BaYSi4N7 (P63mc): calculated and measured properties

Band gap. Experiment gives 4.9 eV (optical gap, for creating an exciton, at an unstated temperature, by diffuse reflectance). Calculations give 4.24 eV with HSE06, 3.47 eV with r2SCAN+rVV10 and 3.45 eV with r2SCAN.

Volume. Experiment gives 11.84 Å³/atom (diffraction). Calculations give 12 Å³/atom with r2SCAN+rVV10, 11.99 Å³/atom with HSE06 and 12.07 Å³/atom with r2SCAN.

Density. Measurements give 4.634 g/cm³ (powder, from X-ray cell). Calculations give 4.62 g/cm³ with r2SCAN, 4.65 g/cm³ with HSE06 and 4.65 g/cm³ with r2SCAN+rVV10.